Simulation summary

compound, symmetry, case, functional, remark, result, experimental value
rhombohedral Pr2NiIr3, R-3m, (0001) surface, "RPA, on RPBE's structures", -, CO adsorption energy (RPA) -2.09 eV, -
hexagonal ThRhSn, P-62m, -, r2SCAN, -, formation energy -0.98 eV per atom, -
monoclinic Sn3O4, P2_1/c, magnesium interstitial defect, "the study of a defect (r2SCAN+rVV10, against HSE06's band edges)", -, "defect formation enthalpy at mid-gap EF under the growth conditions most favourable to the defect 1.93 eV; formation energy of the interstitial with the Fermi level at midgap, referenced to the pure element -1.20 eV", -
AuCu3-type ScIn3, Pm-3m, dilute Mo solute, r2SCAN, -, dissolution energy of molybdenum 0.92 eV; enthalpy of solution of Mo at saturation 0.92 eV; change in supercell volume due to one Mo atom -15.8 Å3; solute–vacancy binding energy of molybdenum -0.27 eV, -
monoclinic Cu4CdGe2S7, Cc, (11-1) surface, r2SCAN, may be polar, surface energy γ 0.41 J/m², -
monoclinic NdGaTe2, P2_1/m, -, r2SCAN, no self-trapped carrier was found, self-trapped hole (STH) binding energy 0.00 eV, -
monoclinic Li3BaIn9, C2/m, -, r2SCAN, -, net magnetization 0.00 μB per atom, -
Li2MgSiSe4, Pmn21, (230) surface, r2SCAN, -, surface energy γ 0.32 J/m², -
monoclinic Cu8Al15SiO32, C2/m, -, r2SCAN+U, the magnetic order is undecided, net magnetization 0.12 μB per atom, -
SnTe, Pnma, -, r2SCAN+rVV10, -, V/N 32.4 A^3/atom, SnTe (Fm-3m): volume = 31.11 Å³/atom (diffraction)
rhombohedral Lu2CoRu3, R-3m, (0001) surface, r2SCAN, -, electron work function 2.89 eV, -
Sc7As3, I4/mcm, -, r2SCAN, -, bulk modulus B0 83 GPa, -